{"compound": "ThGeO4", "space_group": "I41/amd", "lab value": "volume 14.24 Å³/atom (diffraction)", "method": "r2SCAN", "volume per atom [Å³/atom]": 14.4}
{"compound": "MnFe8", "space_group": "R-3, no. 148", "method": "r2SCAN", "volume per atom [Å³/atom]": 12.1}
{"compound": "Hf2BN", "space_group": "Cmcm", "method": "PBEsol", "volume per atom [Å³/atom]": 12.1}
{"compound": "Mo2Ga2C", "space_group": "P-3m1, no. 164", "method": "r2SCAN", "volume per atom [Å³/atom]": 14.3}
{"compound": "Cu48AlSn15", "space_group": "Fmm2", "method": "r2SCAN", "volume per atom [Å³/atom]": 13.9}
{"compound": "CaMg2N2", "space_group": "P-3m1, no. 164", "method": "HSE06", "volume per atom [Å³/atom]": 13.0}
{"compound": "CdTi3N2", "space_group": "P63/mmc", "method": "r2SCAN", "volume per atom [Å³/atom]": 12.7}
{"compound": "Pb4Zr3TeO13", "space_group": "R3m, no. 160", "method": "r2SCAN+rVV10", "volume per atom [Å³/atom]": 14.6}
{"compound": "Ga7BN8", "space_group": "Cm", "method": "r2SCAN", "volume per atom [Å³/atom]": 10.6}
{"compound": "Mg32Rh31AgSi32", "space_group": "Cm, no. 8", "method": "r2SCAN", "volume per atom [Å³/atom]": 15.4}
{"compound": "Cu5Au", "space_group": "Cmmm, no. 65", "method": "r2SCAN", "volume per atom [Å³/atom]": 12.5}
{"compound": "In5As3Se3", "space_group": "Cm, no. 8", "method": "r2SCANh", "volume per atom [Å³/atom]": 29.1}
{"compound": "Tl6PbI8", "space_group": "R-3", "method": "r2SCAN+rVV10", "volume per atom [Å³/atom]": 41.8}
{"compound": "ordered ZnSe0.75S0.25", "space_group": "R3m, no. 160", "method": "r2SCAN", "volume per atom [Å³/atom]": 21.9}
{"compound": "YMn2C2", "space_group": "Fddd, no. 70", "method": "r2SCAN", "volume per atom [Å³/atom]": 11.9}
{"compound": "AgMnF6", "space_group": "P-1, no. 2", "method": "r2SCAN+U", "volume per atom [Å³/atom]": 12.7}
{"compound": "Sc3HfTa2N6", "space_group": "Cmcm, no. 63", "method": "r2SCAN", "volume per atom [Å³/atom]": 10.9}
{"compound": "Ag8Hg4FeGe3O16", "space_group": "C2, no. 5", "method": "r2SCAN", "volume per atom [Å³/atom]": 14.7}
{"compound": "MgIn2O4", "space_group": "Imma", "method": "r2SCAN", "volume per atom [Å³/atom]": 12.5}
{"compound": "HfNb2C2N", "space_group": "Immm, no. 71", "method": "r2SCAN", "volume per atom [Å³/atom]": 11.5}
{"compound": "epsilon-FeSi", "space_group": "P213", "method": "r2SCAN+rVV10", "volume per atom [Å³/atom]": 10.9}
{"compound": "TlAgSe", "space_group": "Pnma, no. 62", "lab value": "volume 25.11 Å³/atom (diffraction)", "method": "r2SCAN+rVV10", "volume per atom [Å³/atom]": 24.1}
{"compound": "ordered SnSe0.75S0.25", "space_group": "Pmn21, no. 31", "method": "HSE06", "volume per atom [Å³/atom]": 28.7}
{"compound": "Na4TiO4", "space_group": "P-1, no. 2", "method": "HSE06", "volume per atom [Å³/atom]": 14.0}
{"compound": "Sc36In18CN18", "space_group": "P3m1, no. 156", "system": "NM calculation", "method": "r2SCAN", "volume per atom [Å³/atom]": 17.0}
{"compound": "AcMnO3", "space_group": "Pm-3m, no. 221", "method": "r2SCAN", "volume per atom [Å³/atom]": 12.4}
{"compound": "YbAgAl2", "space_group": "R-3m, no. 166", "method": "r2SCAN", "volume per atom [Å³/atom]": 19.5}
{"compound": "AgGeSiP3", "space_group": "Cm, no. 8", "method": "r2SCAN", "volume per atom [Å³/atom]": 20.1}
{"compound": "Zn16SnGe8Si7N32", "space_group": "P1", "method": "r2SCANh", "volume per atom [Å³/atom]": 10.9}
{"compound": "MgNi2Sn2", "space_group": "Cmcm, no. 63", "method": "r2SCAN", "volume per atom [Å³/atom]": 19.3}
{"compound": "In3AsSe6", "space_group": "Cm, no. 8", "method": "HSE06+D3", "volume per atom [Å³/atom]": 23.6}
{"compound": "Lu3Co2Si3", "space_group": "Cmcm, no. 63", "method": "r2SCAN", "volume per atom [Å³/atom]": 16.9}